Simulation summary

| formula | space group | system | theory | result | measured |
|---|---|---|---|---|---|
| Ag2Se | P4212 | - | r2SCAN | net magnetization 0.00 Bohr magnetons per atom | - |
| cubic BAs | F-43m | - | HSE06 | calculated bandgap energy 1.83 eV | band gap = 1.83 eV (zincblende, single crystal, UV-Vis transmission) |
| Na2MgC4 | P42/nnm | - | r2SCAN | crystallographic density Dx 1.47 g/cm³; energy relative to the most stable decomposition products 170 meV per atom; cohesive energy per atom 4.73 eV atom⁻¹ | - |
| lithium zinc chloride (Li2ZnCl4) | Fd-3m | - | PBE | crystallographic density Dx 2.59 g/cm³; energy relative to the most stable decomposition products 21 meV per atom; cohesive energy per atom 3.00 eV atom⁻¹ | - |
| Ba3BO3P | R3m | - | G0W0@r²SCAN, before the exciton | calculated G0W0 band gap without excitonic effects 2.65 eV | - |
| TlMn3O6 | C2/m | - | r²SCAN+rVV10 | cell volume per atom 12.4 A^3/atom | - |
| NdTeI | R-3m | - | PBE | crystallographic density Dx 4.96 g/cm³; energy relative to the most stable decomposition products 115 meV per atom | - |
| lanthanum niobium oxide (LaNbO3) | Pnma | double counting: following, kelvin: 600 | PBEsol+DMFT at 600 K, paramagnetic | paramagnetic DMFT band gap 0.0 eV; DMFT mass enhancement 1/Z 1.7; Sommerfeld coefficient γ per formula unit from DMFT 13.3 mJ/(mol K²); max. long-lived local moment mz (DMFT, PM phase) 0.7 Bohr magnetons; largest DMFT instantaneous on-site magnetic moment (z component) 1.68 Bohr magnetons | - |